Relaxed structures from a DFT study of interstitial Pd in GeO2 (P3121)

They can include metastable forms and reference structures, such as a clean host or a free molecule. Learned potentials proposed many of the starting structures, and made any amorphous part.

A periodic cell (Ge24O48Pd, charge +4), relaxed in HSE06 with forces of up to 0.26 eV/Å left:
73
Lattice="-4.9875 -8.6387 0 -9.9751 0 0 0 0 -11.3487" pbc="T T T"
Ge -1.242 -1.916 -11.259
O -6.728 -0.643 -10.855
O -9.143 -4.758 -10.788
O -4.054 -4.816 -10.689
O -1.759 -0.382 -10.645
Ge -8.437 -0.705 -10.318
O -13.253 -7.53 -10.118
O -9.125 -7.488 -10.135
O -6.188 -3.174 -10.058
Pd -11.245 -7.477 -10.049
O -11.275 -3.142 -10.042
Ge -10.174 -4.346 -9.46
Ge -5.201 -4.441 -9.38
Ge -2.942 -0.053 -9.373
O -11.131 -5.83 -8.986
O -6.261 -5.74 -8.975
O -3.878 -1.438 -8.985
O -9.03 -1.413 -8.919
O -11.298 -8.253 -8.314
O -7.076 -8.13 -7.997
O -9.35 -3.973 -8
O -4.26 -3.995 -8.005
Ge -6.249 -6.678 -7.491
Ge -8.722 -2.423 -7.47
Ge -3.696 -2.421 -7.524
Ge -11.058 -6.791 -7.33
O -7.051 -2.588 -7.093
O -2.031 -2.544 -7.059
O -4.599 -6.974 -7.034
O -9.421 -6.767 -6.881
O -12.087 -6.03 -6.219
O -9.54 -1.679 -6.155
O -4.558 -1.699 -6.209
O -6.97 -5.869 -6.131
Ge -3.774 -6.244 -5.685
Ge -6.192 -1.953 -5.698
Ge -1.233 -1.849 -5.673
Ge -8.575 -6.073 -5.513
O -6.844 -0.378 -5.294
O -4.298 -4.678 -5.165
O -1.806 -0.274 -5.22
O -9.221 -4.539 -5.019
O -13.777 -7.257 -4.267
O -6.296 -2.943 -4.264
O -8.742 -7.168 -4.172
O -11.339 -2.86 -4.249
Ge -12.72 -8.562 -3.868
Ge -7.719 -8.527 -3.801
Ge -5.234 -4.236 -3.769
Ge -10.284 -4.116 -3.71
O -3.752 -1.207 -3.309
O -6.253 -5.511 -3.155
O -11.297 -5.441 -3.179
O -8.761 -1.16 -3.179
O -11.618 -8.204 -2.548
O -6.686 -8.214 -2.421
O -4.191 -3.837 -2.402
O -9.37 -3.725 -2.246
Ge -10.943 -6.7 -2.073
Ge -3.491 -2.3 -2.011
Ge -6.091 -6.685 -1.903
Ge -8.521 -2.28 -1.917
O -9.336 -6.881 -1.473
O -4.432 -6.986 -1.355
O -6.936 -2.633 -1.356
O -1.842 -2.463 -1.42
O -11.766 -6.341 -0.456
O -4.308 -1.714 -0.546
O -6.877 -6.17 -0.403
O -9.38 -1.507 -0.307
Ge -8.557 -6.26 -0.061
Ge -13.522 -6.236 -0.111
Ge -5.877 -2.174 -0.065

A periodic cell (Ge24O48Pd, charge +3, net moment 1 μB), relaxed in HSE06 with forces of up to 0.16 eV/Å left:
73
Lattice="-4.9875 -8.6387 0 -9.9751 0 0 0 0 -11.3487" pbc="T T T"
Ge -1.238 -1.997 -11.272
O -9.122 -4.766 -10.759
O -6.86 -0.643 -10.839
O -4.095 -4.81 -10.736
O -1.634 -0.435 -10.649
Ge -8.569 -0.665 -10.343
O -13.666 -7.558 -10.211
O -8.883 -7.458 -10.087
Pd -11.336 -7.452 -10.009
O -11.28 -3.206 -10.044
O -6.206 -3.153 -10.028
Ge -10.155 -4.374 -9.423
Ge -5.193 -4.426 -9.403
Ge -2.8 -0.034 -9.381
O -6.243 -5.728 -8.965
O -3.778 -1.403 -8.995
O -11.124 -5.796 -8.912
O -9.09 -1.424 -8.937
O -11.381 -8.222 -8.262
O -6.905 -8.184 -7.982
O -9.299 -3.964 -7.987
O -4.251 -3.966 -8.029
Ge -3.66 -2.399 -7.552
Ge -6.178 -6.68 -7.492
Ge -8.706 -2.393 -7.498
Ge -11.036 -6.782 -7.314
O -2.006 -2.572 -7.053
O -7.029 -2.526 -7.125
O -4.519 -6.917 -7.033
O -9.388 -6.811 -6.877
O -4.526 -1.682 -6.231
O -12.01 -6.01 -6.146
O -6.936 -5.895 -6.133
O -9.514 -1.688 -6.148
Ge -3.707 -6.218 -5.663
Ge -6.168 -1.906 -5.731
Ge -1.206 -1.875 -5.672
Ge -8.544 -6.105 -5.52
O -6.81 -0.344 -5.273
O -4.265 -4.658 -5.154
O -1.798 -0.312 -5.199
O -9.212 -4.582 -5.019
O -13.764 -7.265 -4.274
O -11.321 -2.898 -4.258
O -6.299 -2.918 -4.314
O -8.728 -7.192 -4.174
Ge -12.699 -8.555 -3.843
Ge -7.726 -8.56 -3.793
Ge -5.264 -4.221 -3.8
Ge -10.282 -4.165 -3.713
O -6.316 -5.502 -3.255
O -3.771 -1.226 -3.293
O -8.745 -1.163 -3.175
O -11.298 -5.467 -3.144
O -11.603 -8.204 -2.521
O -6.702 -8.203 -2.421
O -4.271 -3.832 -2.4
O -9.368 -3.742 -2.266
Ge -10.969 -6.694 -1.985
Ge -6.112 -6.645 -1.975
Ge -3.574 -2.307 -1.968
Ge -8.531 -2.294 -1.913
O -4.426 -6.872 -1.53
O -9.357 -6.865 -1.402
O -6.943 -2.655 -1.366
O -1.921 -2.516 -1.408
O -6.844 -6.101 -0.47
O -4.387 -1.687 -0.525
O -11.853 -6.353 -0.423
O -9.409 -1.597 -0.34
Ge -3.65 -6.277 -0.133
Ge -8.497 -6.268 -0.012
Ge -5.967 -2.126 -0.032

A periodic cell (Ge24O48Pd, charge +2, net moment 2 μB), relaxed in HSE06:
73
Lattice="-4.9875 -8.6387 0 -9.9751 0 0 0 0 -11.3487" pbc="T T T"
O -4.454 -4.754 -10.9
O -6.78 -0.294 -10.879
O -8.944 -4.674 -10.822
O -1.758 -0.493 -10.798
O -8.721 -7.322 -9.959
O -13.647 -7.084 -9.97
O -11.162 -3.19 -10.024
O -6.388 -2.89 -9.971
Pd -12.61 -4.85 -9.726
Ge -12.697 -8.5 -9.477
Ge -5.46 -4.243 -9.488
Ge -7.705 -8.628 -9.434
Ge -9.82 -4.206 -9.426
O -6.378 -5.543 -8.861
O -3.768 -1.26 -8.89
O -8.745 -1.134 -8.923
O -10.859 -5.533 -8.846
O -4.105 -3.889 -8.356
O -6.645 -8.211 -8.121
O -11.682 -8.102 -8.13
O -8.978 -3.738 -8.033
Ge -3.567 -2.357 -7.563
Ge -10.952 -6.685 -7.475
Ge -6.092 -6.678 -7.537
Ge -8.486 -2.147 -7.522
O -4.405 -6.813 -7.146
O -1.908 -2.641 -7.134
O -6.836 -2.398 -7.075
O -9.344 -6.997 -6.974
O -11.913 -5.944 -6.241
O -9.427 -1.614 -6.173
O -6.889 -6.088 -6.114
O -4.373 -1.853 -6.123
Ge -13.549 -6.256 -5.709
Ge -11.07 -1.968 -5.724
Ge -8.522 -6.319 -5.576
Ge -6.031 -1.948 -5.594
O -4.232 -4.747 -5.162
O -1.841 -0.481 -5.229
O -9.188 -4.781 -5.144
O -6.597 -0.398 -5.062
O -13.705 -7.364 -4.386
O -11.207 -3.025 -4.356
O -6.293 -3.093 -4.317
O -8.762 -7.403 -4.24
Ge -12.69 -8.631 -3.771
Ge -5.272 -4.405 -3.806
Ge -10.207 -4.33 -3.808
Ge -2.826 -0.163 -3.833
O -6.323 -5.726 -3.356
O -11.269 -5.604 -3.285
O -3.851 -1.458 -3.297
O -8.753 -1.288 -3.286
O -6.831 -8.405 -2.442
O -4.348 -4.024 -2.366
O -9.252 -3.912 -2.412
O -11.801 -8.164 -2.343
Ge -6.238 -6.841 -2.037
Ge -11.167 -6.619 -1.886
Ge -3.72 -2.471 -1.885
Ge -8.641 -2.365 -1.928
O -4.58 -7.12 -1.52
O -7.001 -2.552 -1.39
O -9.563 -6.853 -1.291
O -2.09 -2.737 -1.318
O -6.93 -6.189 -0.577
O -12.158 -5.922 -0.575
O -9.513 -1.763 -0.531
O -4.516 -1.76 -0.498
Ge -3.856 -6.32 -0.213
Ge -8.56 -6.295 -0.002
Ge -1.176 -2.002 -0.045
Ge -6.184 -1.85 -0.036

A periodic cell (Ge24O48Pd, charge +1, net moment 1 μB), relaxed in HSE06:
73
Lattice="-4.9875 -8.6387 0 -9.9751 0 0 0 0 -11.3487" pbc="T T T"
Ge -13.653 -6.455 -11.289
Ge -8.608 -6.269 -11.322
Ge -6.138 -1.989 -11.334
Ge -1.053 -1.757 -11.277
O -9.318 -4.747 -10.858
O -4.15 -4.846 -10.808
O -6.767 -0.467 -10.799
O -1.669 -0.255 -10.725
O -6.202 -3.085 -9.991
O -11.236 -2.978 -10.03
O -13.792 -7.459 -9.9
O -8.76 -7.296 -9.928
Ge -5.164 -4.365 -9.454
Ge -7.725 -8.573 -9.371
Ge -10.232 -4.297 -9.433
Ge -7.708 -0.073 -9.391
O -3.71 -1.307 -8.953
O -6.185 -5.667 -8.935
O -11.288 -5.581 -8.928
O -8.729 -1.374 -8.881
O -11.679 -8.223 -8.073
O -9.23 -3.941 -8.066
O -4.182 -3.914 -8.094
O -6.764 -8.197 -7.977
Ge -11.098 -6.666 -7.566
Ge -3.583 -2.369 -7.575
Ge -6.078 -6.671 -7.515
Ge -8.594 -2.425 -7.499
O -9.441 -6.866 -7.081
O -4.443 -6.923 -6.998
O -6.943 -2.673 -7.032
O -1.943 -2.594 -7.049
O -11.916 -6.053 -6.155
O -6.941 -5.972 -6.173
O -4.445 -1.719 -6.21
O -9.443 -1.778 -6.128
Ge -8.593 -6.218 -5.708
Ge -6.079 -1.973 -5.691
Ge -13.557 -6.274 -5.632
Ge -11.1 -1.978 -5.64
O -6.763 -0.446 -5.228
O -9.227 -4.702 -5.139
O -4.176 -4.726 -5.114
O -1.703 -0.419 -5.132
O -13.691 -7.338 -4.256
O -8.733 -7.272 -4.329
O -11.289 -3.064 -4.28
O -6.187 -2.98 -4.273
Ge -7.71 -8.571 -3.816
Ge -10.232 -4.348 -3.774
Ge -5.161 -4.277 -3.755
Ge -7.728 -0.069 -3.836
O -8.759 -1.35 -3.282
O -3.816 -1.186 -3.307
O -11.234 -5.67 -3.182
O -6.193 -5.563 -3.22
O -11.649 -8.387 -2.481
O -6.771 -8.174 -2.407
O -4.148 -3.797 -2.4
O -9.32 -3.897 -2.349
Ge -11.029 -6.886 -1.929
Ge -6.136 -6.655 -1.874
Ge -8.608 -2.374 -1.887
Ge -3.677 -2.189 -1.916
O -9.406 -6.991 -1.356
O -4.508 -6.987 -1.357
O -6.977 -2.651 -1.362
O -1.984 -2.275 -1.367
Pd -11.834 -4.322 -0.928
O -11.96 -6.37 -0.49
O -6.978 -5.991 -0.498
O -9.405 -1.653 -0.503
O -4.508 -1.662 -0.498

A periodic cell (Ge24O48Pd), relaxed in HSE06 with forces of up to 0.12 eV/Å left:
73
Lattice="-4.9875 -8.6387 0 -9.9751 0 0 0 0 -11.3487" pbc="T T T"
Ge -8.622 -6.284 -11.296
Ge -10.973 -1.905 -11.266
O -9.329 -4.768 -10.816
O -4.233 -4.798 -10.779
O -6.628 -0.439 -10.809
O -1.62 -0.366 -10.725
O -13.693 -7.411 -9.995
O -6.241 -3.056 -9.995
O -8.707 -7.348 -9.929
O -11.094 -2.852 -9.766
Ge -7.657 -0.053 -9.459
Ge -10.202 -4.293 -9.375
Ge -5.233 -4.345 -9.422
Ge -2.691 -0.016 -9.411
O -6.241 -5.663 -8.911
O -11.256 -5.59 -8.902
O -8.702 -1.327 -8.923
O -3.72 -1.332 -8.932
O -11.699 -8.222 -8.076
O -4.252 -3.91 -8.052
O -6.754 -8.248 -7.992
O -9.14 -3.954 -8.04
Ge -11.112 -6.679 -7.544
Ge -6.11 -6.711 -7.521
Ge -8.585 -2.383 -7.546
Ge -3.608 -2.377 -7.543
O -6.929 -2.567 -7.071
O -9.466 -6.899 -7.046
O -4.462 -6.931 -7.025
O -1.986 -2.647 -6.992
O -11.963 -6.036 -6.167
O -9.455 -1.752 -6.174
O -4.461 -1.689 -6.186
O -6.957 -6.066 -6.148
Ge -8.603 -6.312 -5.654
Ge -3.629 -6.262 -5.651
Ge -6.105 -1.919 -5.684
Ge -11.091 -1.995 -5.633
O -4.269 -4.728 -5.151
O -6.755 -0.395 -5.161
O -9.168 -4.761 -5.121
O -1.712 -0.463 -5.084
O -8.801 -7.424 -4.331
O -13.736 -7.321 -4.269
O -11.222 -3.096 -4.286
O -6.308 -3.001 -4.341
Ge -10.154 -4.354 -3.753
Ge -5.298 -4.304 -3.807
Ge -2.775 -0.064 -3.758
Ge -7.76 -0.026 -3.791
O -11.141 -5.721 -3.281
O -6.33 -5.609 -3.301
O -3.789 -1.386 -3.279
O -8.773 -1.324 -3.246
O -11.76 -8.297 -2.392
O -6.854 -8.151 -2.388
O -9.162 -3.916 -2.382
O -4.375 -3.919 -2.394
Ge -11.072 -6.795 -1.912
Ge -6.198 -6.638 -1.906
Ge -8.557 -2.362 -1.858
Ge -3.547 -2.441 -1.887
O -1.788 -1.992 -1.562
O -4.562 -6.936 -1.377
O -6.897 -2.584 -1.403
O -9.478 -6.996 -1.296
Pd -11.779 -3.968 -1.083
O -12.03 -6.055 -0.607
O -7.013 -5.967 -0.514
O -4.383 -1.778 -0.491
O -9.304 -1.723 -0.417
Ge -3.698 -6.342 -0.001
Ge -6.035 -1.986 -0.011

A periodic cell (Ge24O48Pd, charge -1, net moment 1 μB), relaxed in HSE06 with forces of up to 0.12 eV/Å left:
73
Lattice="-4.9875 -8.6387 0 -9.9751 0 0 0 0 -11.3487" pbc="T T T"
Ge -8.642 -6.381 -11.268
Ge -13.58 -6.281 -11.326
Ge -6.155 -1.955 -11.32
O -1.879 -0.583 -10.933
O -4.229 -4.755 -10.776
O -6.804 -0.437 -10.787
O -9.237 -4.845 -10.74
O -13.895 -7.429 -10.065
O -11.335 -3.192 -10.029
O -8.803 -7.487 -9.931
O -6.255 -3.029 -9.948
Ge -2.753 -0.153 -9.504
Ge -7.903 -0.082 -9.467
Ge -10.34 -4.497 -9.42
Ge -5.285 -4.375 -9.449
O -8.872 -1.481 -9.065
O -6.362 -5.634 -8.962
O -3.754 -1.482 -8.991
O -11.293 -5.844 -8.938
O -6.555 -8.37 -8.294
O -12.143 -8.307 -7.993
O -9.419 -3.974 -8.028
O -4.343 -4.016 -8.02
Ge -6.266 -6.766 -7.646
Ge -3.719 -2.477 -7.566
Ge -8.756 -2.43 -7.611
Ge -11.054 -6.954 -7.492
O -7.141 -2.669 -7.005
O -2.109 -2.657 -6.979
O -4.713 -6.849 -6.918
O -7.785 -6.52 -6.778
Pd -9.171 -8.139 -6.693
O -12.048 -6.076 -6.284
O -9.584 -1.695 -6.259
O -4.679 -1.684 -6.326
Ge -3.667 -6.186 -5.667
Ge -6.3 -1.95 -5.661
Ge -1.205 -1.979 -5.66
O -6.29 -5.077 -5.365
Ge -7.833 -5.788 -5.163
O -6.862 -0.378 -5.189
O -1.859 -0.442 -5.165
O -9.134 -4.634 -5.064
O -3.908 -4.643 -4.898
O -13.856 -7.33 -4.325
O -11.248 -3.015 -4.272
O -6.17 -2.78 -4.158
O -8.413 -7.101 -4.139
Ge -5.363 -4.35 -3.909
Ge -12.807 -8.594 -3.793
Ge -10.233 -4.321 -3.751
Ge -7.632 -8.59 -3.675
O -11.199 -5.674 -3.27
O -8.78 -1.311 -3.258
O -3.764 -1.176 -3.202
O -6.425 -5.463 -2.963
O -6.534 -8.258 -2.379
O -11.788 -8.213 -2.421
O -4.43 -3.867 -2.431
O -9.302 -3.903 -2.339
Ge -11.108 -6.712 -1.876
Ge -8.653 -2.362 -1.873
Ge -3.732 -2.393 -1.933
Ge -6.099 -6.672 -1.785
O -4.421 -6.837 -1.405
O -2.087 -2.718 -1.429
O -9.475 -6.982 -1.335
O -7.04 -2.616 -1.311
O -11.936 -6.051 -0.488
O -9.566 -1.759 -0.525
O -4.534 -1.706 -0.53
O -6.965 -6.236 -0.338
Ge -11.195 -2.118 -0.045

A periodic cell (Ge24O48Pd, charge -2), relaxed in HSE06 with forces of up to 0.15 eV/Å left:
73
Lattice="-4.9875 -8.6387 0 -9.9751 0 0 0 0 -11.3487" pbc="T T T"
Ge -8.679 -6.275 -11.287
Ge -5.994 -2.095 -11.339
Ge -10.757 -1.711 -11.17
O -4.007 -4.126 -11.093
O -2.156 -0.271 -10.911
O -9.29 -4.734 -10.808
O -6.653 -0.583 -10.831
Pd -5.068 -8.285 -10.387
O -6.125 -3.19 -10.005
O -8.974 -7.239 -9.865
O -4.311 -6.206 -9.927
O -11.139 -2.901 -9.879
Ge -7.956 -0.261 -9.649
Ge -5.051 -4.521 -9.548
Ge -7.97 -8.597 -9.427
Ge -10.236 -4.298 -9.402
O -11.34 -5.579 -8.964
O -8.351 -1.854 -8.943
O -3.896 -1.325 -8.889
O -6.438 -5.395 -8.753
O -11.981 -8.249 -8.244
O -6.934 -8.168 -8.08
O -4.122 -4.005 -8.12
O -9.287 -4.146 -7.934
Ge -11.297 -6.777 -7.698
Ge -6.283 -6.626 -7.568
Ge -3.616 -2.449 -7.593
Ge -8.499 -2.662 -7.461
O -9.687 -7.112 -7.064
O -4.675 -6.964 -6.987
O -1.97 -2.599 -7.043
O -6.942 -2.935 -6.735
O -12.092 -6.126 -6.269
O -9.416 -1.82 -6.215
O -4.432 -1.784 -6.195
O -7.153 -6.144 -6.137
Ge -8.808 -6.419 -5.738
Ge -3.729 -6.337 -5.68
Ge -11.06 -1.979 -5.683
Ge -6.04 -1.995 -5.598
O -9.42 -4.874 -5.248
O -6.715 -0.441 -5.197
O -1.649 -0.422 -5.152
O -4.255 -4.787 -5.091
O -8.811 -7.454 -4.324
O -13.765 -7.437 -4.317
O -11.204 -3.026 -4.287
O -6.006 -2.852 -4.095
Ge -7.636 -8.626 -3.786
Ge -10.228 -4.376 -3.8
Ge -7.703 -0.066 -3.805
Ge -5.043 -4.218 -3.64
O -8.609 -1.442 -3.267
O -11.274 -5.635 -3.216
O -3.531 -1.329 -3.182
O -6.241 -5.381 -3.149
O -9.036 -4.076 -2.58
O -6.609 -8.066 -2.495
O -11.719 -8.246 -2.436
O -3.866 -3.867 -2.413
Ge -11.105 -6.732 -1.868
Ge -6.126 -6.535 -1.861
Ge -8.375 -2.587 -1.947
Ge -3.369 -2.311 -1.722
O -9.459 -6.93 -1.36
O -4.441 -6.604 -1.432
O -6.727 -2.817 -1.437
O -1.721 -2.395 -1.213
O -4.443 -1.567 -0.592
O -11.91 -6.092 -0.466
O -9.15 -2.131 -0.507
O -7.019 -6.049 -0.443
Ge -3.603 -5.767 -0.131

A periodic cell (Ge24O48Pd, charge +2), relaxed in HSE06 with forces of up to 0.11 eV/Å left:
73
Lattice="-4.9875 -8.6387 0 -9.9751 0 0 0 0 -11.3487" pbc="T T T"
Ge -8.555 -6.23 -11.296
O -4.414 -4.899 -10.854
O -6.725 -0.351 -10.856
O -1.783 -0.386 -10.886
O -8.952 -4.616 -10.777
O -14.027 -7.568 -10.105
O -11.028 -2.924 -9.983
O -6.275 -2.923 -9.963
O -8.733 -7.292 -9.933
Pd -12.669 -4.978 -9.88
Ge -7.707 -8.62 -9.476
Ge -7.78 -0.005 -9.516
Ge -5.4 -4.287 -9.444
Ge -9.855 -4.077 -9.412
O -10.996 -5.378 -8.907
O -8.659 -1.357 -8.909
O -3.717 -1.306 -8.941
O -6.373 -5.536 -8.821
O -3.935 -3.963 -8.431
O -11.821 -7.998 -8.216
O -6.693 -8.227 -8.118
O -8.995 -3.854 -7.95
Ge -11.067 -6.595 -7.567
Ge -3.458 -2.392 -7.614
Ge -6.155 -6.701 -7.509
Ge -8.443 -2.278 -7.445
O -9.46 -6.915 -7.058
O -4.473 -6.837 -7.115
O -1.818 -2.647 -7.122
O -6.779 -2.479 -7.034
O -11.976 -5.892 -6.276
O -4.301 -1.893 -6.187
O -6.997 -6.089 -6.127
O -9.367 -1.651 -6.124
Ge -3.613 -6.249 -5.713
Ge -11.026 -1.962 -5.69
Ge -8.644 -6.31 -5.624
Ge -5.944 -1.937 -5.599
O -4.28 -4.748 -5.163
O -1.79 -0.455 -5.235
O -9.298 -4.801 -5.089
O -6.512 -0.371 -5.094
O -13.656 -7.364 -4.394
O -8.842 -7.445 -4.323
O -11.218 -2.986 -4.301
O -6.226 -3.014 -4.273
Ge -2.833 -0.139 -3.879
Ge -12.611 -8.613 -3.8
Ge -5.257 -4.365 -3.773
Ge -10.248 -4.302 -3.719
O -6.375 -5.639 -3.352
O -3.807 -1.468 -3.331
O -8.644 -1.296 -3.333
O -11.363 -5.491 -3.095
O -6.904 -8.329 -2.464
O -4.287 -4.009 -2.36
O -9.224 -3.874 -2.381
O -11.779 -8.132 -2.331
Ge -6.293 -6.775 -2.057
Ge -3.635 -2.457 -1.903
Ge -8.576 -2.328 -1.94
Ge -11.197 -6.6 -1.776
O -4.606 -7.046 -1.64
O -6.958 -2.592 -1.368
O -2.007 -2.697 -1.315
O -9.574 -6.775 -1.236
O -6.929 -6.145 -0.556
O -9.456 -1.601 -0.613
O -4.451 -1.762 -0.518
O -12.223 -6.111 -0.345
Ge -3.971 -6.558 -0.152
Ge -1.097 -1.887 -0.066
Ge -6.108 -1.887 -0.037

A periodic cell (Ge24O48Pd, charge +4, net moment 2 μB), relaxed in HSE06 with forces of up to 0.11 eV/Å left:
73
Lattice="-4.9875 -8.6387 0 -9.9751 0 0 0 0 -11.3487" pbc="T T T"
Ge -1.263 -1.979 -11.299
O -9.124 -4.755 -10.806
O -6.845 -0.624 -10.823
O -4.07 -4.807 -10.715
O -1.651 -0.427 -10.649
Ge -8.584 -0.692 -10.371
O -13.633 -7.572 -10.17
O -8.9 -7.437 -10.085
O -11.289 -3.182 -10.06
Pd -11.325 -7.462 -10.006
O -6.202 -3.14 -10.035
Ge -10.138 -4.329 -9.477
Ge -5.191 -4.409 -9.399
Ge -2.809 -0.024 -9.376
O -6.234 -5.72 -8.973
O -3.841 -1.343 -8.955
O -11.115 -5.783 -8.943
O -9.049 -1.454 -8.944
O -11.317 -8.182 -8.25
O -6.904 -8.172 -7.986
O -9.327 -3.988 -7.997
O -4.247 -3.949 -8.03
Ge -6.158 -6.677 -7.509
Ge -8.706 -2.423 -7.492
Ge -3.677 -2.382 -7.535
Ge -10.982 -6.572 -7.285
O -2.017 -2.562 -7.064
O -7.027 -2.529 -7.126
O -4.495 -6.913 -7.048
O -9.359 -6.816 -6.892
O -9.517 -1.711 -6.153
O -4.549 -1.667 -6.218
O -12.036 -5.948 -6.136
O -6.911 -5.901 -6.138
Ge -3.746 -6.202 -5.65
Ge -6.186 -1.915 -5.71
Ge -1.208 -1.893 -5.673
Ge -8.5 -6.124 -5.495
O -6.831 -0.346 -5.277
O -4.29 -4.641 -5.154
O -1.783 -0.327 -5.196
O -9.242 -4.626 -5.03
O -13.764 -7.246 -4.265
O -11.332 -2.931 -4.272
O -6.331 -2.929 -4.298
O -8.718 -7.223 -4.177
Ge -12.714 -8.557 -3.849
Ge -7.711 -8.588 -3.788
Ge -5.282 -4.222 -3.787
Ge -10.291 -4.188 -3.708
O -6.312 -5.528 -3.257
O -3.775 -1.242 -3.307
O -8.769 -1.165 -3.197
O -11.309 -5.479 -3.104
O -11.63 -8.226 -2.507
O -6.691 -8.227 -2.412
O -4.292 -3.843 -2.385
O -9.359 -3.758 -2.274
Ge -10.959 -6.733 -1.984
Ge -6.099 -6.668 -1.976
Ge -3.578 -2.319 -1.982
Ge -8.53 -2.302 -1.949
O -4.414 -6.896 -1.502
O -9.351 -6.901 -1.4
O -6.952 -2.628 -1.359
O -1.921 -2.521 -1.432
O -6.831 -6.112 -0.471
O -4.37 -1.682 -0.53
O -11.837 -6.421 -0.366
O -9.423 -1.583 -0.365
Ge -3.66 -6.283 -0.104
Ge -8.487 -6.266 -0.032
Ge -5.949 -2.121 -0.041

A periodic cell (Ge24O48Pd, charge +4), relaxed in DD-RSH-CAM with forces of up to 0.17 eV/Å left:
73
Lattice="-4.9875 -8.6387 0 -9.9751 0 0 0 0 -11.3487" pbc="T T T"
Ge -1.228 -1.91 -11.252
O -9.141 -4.839 -10.775
O -6.703 -0.664 -10.809
O -4.031 -4.889 -10.639
O -1.778 -0.43 -10.601
Ge -8.407 -0.715 -10.316
O -9.132 -7.531 -10.169
O -13.203 -7.563 -10.138
Pd -11.22 -7.503 -10.07
O -11.201 -3.161 -10.093
O -6.113 -3.192 -10.106
Ge -10.159 -4.372 -9.486
Ge -5.169 -4.436 -9.385
Ge -2.952 -0.043 -9.371
O -11.086 -5.863 -9.031
O -6.23 -5.693 -8.947
O -8.953 -1.431 -8.925
O -3.862 -1.406 -8.944
O -11.264 -8.209 -8.346
O -7.123 -8.043 -8.037
O -9.374 -3.956 -8.042
O -4.256 -3.949 -8.035
Ge -6.283 -6.636 -7.499
Ge -8.741 -2.44 -7.49
Ge -3.723 -2.402 -7.515
Ge -11.059 -6.746 -7.376
O -4.674 -6.954 -7.003
O -7.108 -2.609 -7.046
O -2.09 -2.512 -7.021
O -9.472 -6.713 -6.848
O -12.155 -6.076 -6.306
O -7.027 -5.861 -6.163
O -9.589 -1.724 -6.21
O -4.628 -1.733 -6.236
Ge -3.794 -6.267 -5.698
Ge -6.226 -1.996 -5.686
Ge -1.243 -1.863 -5.673
Ge -8.592 -6.068 -5.507
O -6.876 -0.459 -5.251
O -1.801 -0.312 -5.205
O -4.301 -4.733 -5.14
O -9.227 -4.571 -4.964
O -13.738 -7.278 -4.31
O -6.259 -2.987 -4.279
O -11.302 -2.868 -4.269
O -8.684 -7.174 -4.2
Ge -12.716 -8.566 -3.865
Ge -7.685 -8.513 -3.81
Ge -5.198 -4.241 -3.762
Ge -10.276 -4.102 -3.69
O -3.694 -1.168 -3.284
O -6.18 -5.485 -3.087
O -11.26 -5.407 -3.135
O -8.739 -1.115 -3.12
O -11.629 -8.149 -2.585
O -6.66 -8.169 -2.463
O -4.161 -3.776 -2.445
O -9.399 -3.653 -2.247
Ge -10.964 -6.681 -2.064
Ge -3.48 -2.267 -2.013
Ge -6.076 -6.682 -1.884
Ge -8.547 -2.244 -1.892
O -9.377 -6.871 -1.466
O -1.862 -2.402 -1.392
O -4.455 -6.977 -1.3
O -6.99 -2.577 -1.307
O -4.339 -1.72 -0.587
O -11.786 -6.38 -0.472
O -6.912 -6.238 -0.417
O -9.378 -1.48 -0.281
Ge -13.507 -6.276 -0.085
Ge -8.568 -6.311 -0.075
Ge -5.879 -2.16 -0.073

A periodic cell (Ge24O48Pd, charge +3, net moment 1 μB), relaxed in DD-RSH-CAM with forces of up to 0.20 eV/Å left:
73
Lattice="-4.9875 -8.6387 0 -9.9751 0 0 0 0 -11.3487" pbc="T T T"
Ge -1.231 -1.993 -11.264
O -6.855 -0.684 -10.801
O -4.084 -4.882 -10.697
O -9.116 -4.827 -10.741
O -1.635 -0.475 -10.605
Ge -8.559 -0.691 -10.355
O -13.624 -7.605 -10.252
O -8.861 -7.492 -10.128
O -11.211 -3.216 -10.083
O -6.148 -3.18 -10.07
Pd -11.327 -7.457 -10.002
Ge -10.135 -4.384 -9.442
Ge -5.167 -4.426 -9.41
Ge -2.793 -0.02 -9.379
O -3.75 -1.366 -8.959
O -11.079 -5.789 -8.921
O -6.206 -5.692 -8.931
O -9.037 -1.437 -8.943
O -11.368 -8.177 -8.269
O -4.243 -3.916 -8.07
O -6.926 -8.114 -8.012
O -9.315 -3.937 -8.022
Ge -3.68 -2.378 -7.552
Ge -6.195 -6.649 -7.491
Ge -8.727 -2.397 -7.511
Ge -11.036 -6.726 -7.348
O -7.083 -2.52 -7.09
O -4.573 -6.898 -6.995
O -2.062 -2.55 -7.018
O -9.432 -6.767 -6.846
O -4.587 -1.708 -6.267
O -12.06 -6.043 -6.202
O -6.983 -5.903 -6.158
O -9.566 -1.724 -6.193
Ge -3.718 -6.238 -5.663
Ge -6.194 -1.934 -5.728
Ge -1.22 -1.897 -5.671
Ge -8.555 -6.11 -5.514
O -6.829 -0.411 -5.229
O -1.799 -0.362 -5.176
O -4.262 -4.709 -5.127
O -9.215 -4.624 -4.968
O -13.721 -7.284 -4.301
O -6.258 -2.954 -4.343
O -11.285 -2.919 -4.284
O -8.674 -7.208 -4.202
Ge -12.686 -8.558 -3.836
Ge -7.697 -8.555 -3.795
Ge -5.233 -4.221 -3.801
Ge -10.274 -4.162 -3.7
O -3.719 -1.193 -3.259
O -6.26 -5.475 -3.219
O -11.26 -5.443 -3.106
O -8.711 -1.127 -3.124
O -11.607 -8.156 -2.547
O -6.681 -8.157 -2.459
O -4.253 -3.777 -2.437
O -9.399 -3.681 -2.273
Ge -10.986 -6.68 -1.976
Ge -6.104 -6.63 -1.975
Ge -3.575 -2.281 -1.965
Ge -8.551 -2.274 -1.9
O -4.45 -6.846 -1.501
O -9.4 -6.849 -1.38
O -1.952 -2.463 -1.372
O -6.995 -2.627 -1.328
O -4.432 -1.702 -0.562
O -6.88 -6.136 -0.503
O -11.878 -6.399 -0.441
O -9.42 -1.587 -0.339
Ge -3.646 -6.315 -0.12
Ge -8.504 -6.298 -0.024
Ge -5.982 -2.129 -0.036
